Q: What does MS-PBEl give for hexagonal Sr₂AgAu₃Al₆ (P6̄m2, No. 187)?
A: The volume is 20 Å³ per atom.

Task: estimate the r2SCAN result for orthorhombic IrGe (Pnma, No. 62).
Answer: volume 16 Å³ per atom
In the lab, it shows a volume of 15.37 Å³/atom (diffraction).

Q: What does M06-SX give for hexagonal GaAl₂N₃ (P6₃mc, No. 186) (at p = 8 GPa)?
A: The calculated smallest direct gap is 5.323 eV.
In the lab, GaAl2N3 (alloy, P63mc) shows a band gap of 4.87 eV (film, optical transmittance and reflectance).

Q: What does r2SCAN give for tetragonal TaMo₃ (P4/nmm, No. 129)?
A: The intrinsic resistivity at 300 K is 5 micro-ohm cm.

Task: estimate the PBEsol result for monoclinic K₂LaBiTe₄ (P2/m, No. 10) (remark: doubtful: two programs disagree under PBEsol).
Answer: electron band mass 0.27 m0

Task: estimate the r2SCAN result for orthorhombic Ta₃CN₂ (Amm2, No. 38) (remark: without LO-TO splitting).
Answer: highest optical phonon frequency at Γ 754 cm⁻¹

Task: estimate the HSE06 result for monoclinic Tl₃In₂Cl₂Br₃ (Cm, No. 8) (+1.2% (001) biaxial strain).
Answer: volume 37 Å³ per atom

Task: estimate the AM05 result for tetragonal HfNiSi (P4/nmm, No. 129).
Answer: volume 14 Å³ per atom

Q: What does HSE06+D3 give for triclinic Hf₂Cl₄IBr₃ (P1, No. 1)?
A: The calculated E_gap is 3.9 eV.

Q: What does PBEsol give for In2Ga4NP4As (P1) (-1% biaxial strain in the (100) plane)?
A: The elastic strain energy is 1.906 meV atom⁻¹ and the mean biaxial stress (tension positive) is -1.516 GPa.

Q: What does HSE06 give for tetragonal KRbMg₂As₂ (P4mm, No. 99)?
A: The calculated smallest direct gap is 1.902 eV.

Task: estimate the PBEsol result for tetragonal TaIrPtZn (I4̄m2, No. 119).
Answer: min. optical phonon freq. at Γ (imag. as negative) 120.7 cm⁻¹

Q: What does MACE-MPA-0 (machine-learned potential) give for orthorhombic Mn₇S₃Te₄ (Imm2, No. 44) (remark: not the ground state)?
A: The min. optical phonon freq. at Γ (imag. as negative) is 29.00 cm⁻¹.

Q: What does rev-vdW-DF2 give for Cd4Zn2SSe5 (P3m1)?
A: The calculated smallest direct gap is 0.529 eV.

Task: estimate the PBEsol+SOC result for orthorhombic Mg₂Sc₂Ni (Fmmm, No. 69).
Answer: N(E) within ~0.4 eV of EF 0.720 states/eV per atom

Q: What does PET-OMat-S (machine-learned potential) give for cubic YAuAgMg (F4̄3m, No. 216)?
A: The polycrystalline longitudinal elastic wave velocity vl is 3.247 km/s, the polycrystalline transverse sound velocity is 1.196 km/s and the Debye temperature from elastic constants is 146.2 K.